Calculated properties

CoMg<sub>3</sub>Ge<sub>2</sub>O<sub>8</sub> (P2<sub>1</sub>/c, No. 14) was studied in PBE+U, where its volume equals 11.3 Å³ per atom.
Within GGA-PBEsol, Na2LaYO4 (C2/m) (-3% uniaxial strain along [100]) is found to have a mean electron effective mass of 0.46 electron masses.
Within r²SCAN, CuPt-ordered GaAlAs2 (R3m) is found to have a volume of 22.8 Å³ per atom.
K2O6BrCl (R3m) (+3.6% uniaxial strain along [1-100]) was studied in GGA-PBEsol, where its mean electron effective mass equals 1.00 electron masses.
Sr2SbNbO6 (Pmm2) was studied in SevenNet-0 (machine-learned potential), where its volume equals 16.6 Å³ per atom.
Within GGA-PBE, Nb<sub>4</sub>C<sub>3</sub>N (Pm-3m, No. 221) (remark: doubtful: it includes the strain energy of another functional's geometry) is found to have a formation energy of -0.70 eV per atom.
Within rev-vdW-DF2, Bi$_{2}$FeAlO$_{6}$ (Pmm2, No. 25) (remark: not the ground state) is found to have a lattice constant a of 3.688 Å, a lattice constant b of 7.364 Å, a lattice constant c of 4.707 Å, a density of 7.752 g/cm³, a mean distance to the nearest neighbour of 1.947 Å and a shortest distance from Bi to its first shell of neighbours of 2.310 Å.
Within HSE06@PBE, PtHfS<sub>4</sub> (P2/m, No. 10) (biaxially strained by +3% in the (100) plane, cell otherwise fixed) is found to have a calculated band gap of 1.40 eV.
KGaHg2 (F-43m) was studied in GGA-PBEsol, where its density equals 8.580 g/cm³, its mean distance to the nearest neighbour equals 3.177 Å, its lattice constant a equals 7.336 Å and its mean distance from the Hg site to its 8 nearest neighbours equals 3.177 Å.
Within PBE+D4, AlGa<sub>2</sub>Sb<sub>3</sub> (P3m1, No. 156) (33% unlike-species pairs, P3m1 ordering) (remark: doubtful: the cell isn't fully relaxed) is found to have an energy relative to the P3m1 order with 17% unlike pairs of 0.893 meV/atom.
Within r2SCAN+rVV10, 6H-PbI<sub>2</sub> (P3m1, No. 156) is found to have a lattice constant a of 4.560 Å, a lattice constant c of 21.19 Å, a density of 6.019 g/cm³ and a mean distance to the nearest neighbour of 3.236 Å. When PbI2 (P3m1) is measured, a = 4.557 Å (10-layer polytype, X-ray diffraction). When PbI2 (P-3m1) is measured, the density is 6.16 g/cm³ (specific gravity).
Te<sub>2</sub>As<sub>2</sub>S (C2/m, No. 12) (ε<sub>biax</sub> = -1.2% in the (100) plane) was studied in LDA, where its energy relative to the unstrained cell equals 2.425 meV/atom and its mean in-plane stress, positive in tension equals -1.338 GPa.
NbTa<sub>2</sub>CN<sub>2</sub> (Amm2, No. 38) was studied in GGA-PBE, where its lattice constant a equals 2.926 Å, its lattice constant b equals 9.226 Å, its lattice constant c equals 5.225 Å, its density equals 11.65 g/cm³ and its mean distance to the nearest neighbour equals 2.108 Å.
Within LDA, Ga<sub>2</sub>Ni<sub>2</sub>N (P4/mmm, No. 123) (in the Ni<sub>2</sub>Fe<sub>2</sub>N lattice) is found to have a calculated band gap of 0.00 eV.
Within GGA-PBE, rock salt TiN (Fm-3m, No. 225) (ε<sub>biax</sub> = +0.75% in the (110) plane) (remark: without LO-TO splitting) is found to have a highest zone-center phonon frequency of 501 cm⁻¹.
CdZn5O6 (Pmm2) (+2.4% biaxial strain in the (001) plane) was studied in GGA-PBE (remark: doubtful: the gap is so narrow that the bands may be inverted), where its mean electron effective mass equals 0.08 electron masses.
ordered W<sub>0.5</sub>Mo<sub>0.5</sub>O<sub>3</sub> (Fm-3m, No. 225) (ε<sub>biax</sub> = -1.2% in the (001) plane) was studied in HSE06@PBE, where its calculated smallest direct gap equals 1.477 eV.
Al<sub>3</sub>Zr<sub>2</sub>NbN<sub>6</sub> (P3m1, No. 156) was studied in HSE, where its calculated band gap equals 0.00 eV.
Hg3ZnS2Se2 (Cm) was studied in MACE-MPA-0 (machine-learned potential) (remark: without LO-TO splitting), where its highest zone-center phonon frequency equals 254 cm⁻¹.
Within GGA-PBE, ordered Ga<sub>0.5</sub>Al<sub>0.5</sub>N (P3m1, No. 156) (ε<sub>biax</sub> = -2.4% in the (0001) plane) is found to have a lattice constant a of 3.096 Å, a lattice constant c of 20.79 Å, a density of 4.800 g/cm³, a mean distance to the nearest neighbour of 1.902 Å, a shortest distance from Ga to its first shell of neighbours of 1.921 Å and a longest distance from Ga to its first shell of neighbours of 1.975 Å.
Within LDA, ordered In<sub>0.5</sub>Ga<sub>0.5</sub>N (P3m1, No. 156) (ε<sub>biax</sub> = -0.75% in the (0001) plane) (remark: without LO-TO splitting) is found to have a highest zone-center phonon frequency of 674 cm⁻¹.
Within SevenNet-0 (machine-learned potential), FeNi2 (I4/mmm) is found to have an elastic constant C44 of 59.54 GPa, a Poisson's ratio (Hill average) of 0.338, a longitudinal speed of sound in a polycrystal of 4.509 km/s, a transverse speed of sound in a polycrystal of 2.233 km/s and an elastic Debye temperature of 338.4 K.
Cd<sub>2</sub>BaP<sub>2</sub> (P-3m1, No. 164) (ε<sub>biax</sub> = -0.5% in the (11-20) plane) was studied in GGA-PBEsol, where its hole mass (harmonic mean over directions) equals 0.144 m_e.
ordered Rb<sub>0.2</sub>Cs<sub>0.8</sub>I<sub>0.6</sub>Br<sub>0.4</sub> (P4/mmm, No. 123) was studied in PET-MAD-S 1.6+D3(BJ) (machine-learned potential), where its lowest optical phonon at the zone centre (negative if imaginary) equals 19.85 cm⁻¹.
Within MACE-MPA-0 (machine-learned potential), In<sub>2</sub>BP<sub>3</sub> (P3m1, No. 156) is found to have an elastic constant C44 of 21.79 GPa, a Poisson's ratio (Hill average) of 0.374, a Vickers hardness (empirical estimate) of 2.926 GPa, a longitudinal speed of sound in a polycrystal of 4.757 km/s, a transverse speed of sound in a polycrystal of 2.131 km/s and an elastic Debye temperature of 256.9 K.
TaNbCN (P3m1) was studied in GGA-PBE, where its density of states within about 0.2 eV of the Fermi level equals 0.394 states/eV per atom and its mean Fermi velocity equals 4.628 10⁵ m/s.
PtNi6 (C2/m) (spins alternating (010) planes) was studied in GGA-PBEsol (remark: doubtful), where its density of states within about 0.4 eV of the Fermi level equals 2.011 states/eV per atom.
Ru<sub>2</sub>BiAsO<sub>6</sub> (R3, No. 146) was studied in MACE-MPA-0 (machine-learned potential), where its volume equals 12.8 Å³ per atom.
Within HSE, FeCr2O4 (Fd-3m) is found to have a net magnetic moment of 0.29 μB per atom. Experimentally, it has a saturation moment per atom of 0.11 μB (spinel).
Within MACE-MPA-0 (machine-learned potential), SnSi5C6 (Pm) (remark: without LO-TO splitting) is found to have a highest zone-center phonon frequency of 837 cm⁻¹.
PbGe (F-43m, No. 216) (pressurized to 4.5 GPa) was studied in LDA, where its density of states at the Fermi level equals 0.165 states/eV per atom.
Within r²SCAN, CaGa2 (R-3m) is found to have a density of states within about 0.2 eV of the Fermi level of 0.526 states/eV per atom and a mean Fermi velocity of 6.932 10⁵ m/s.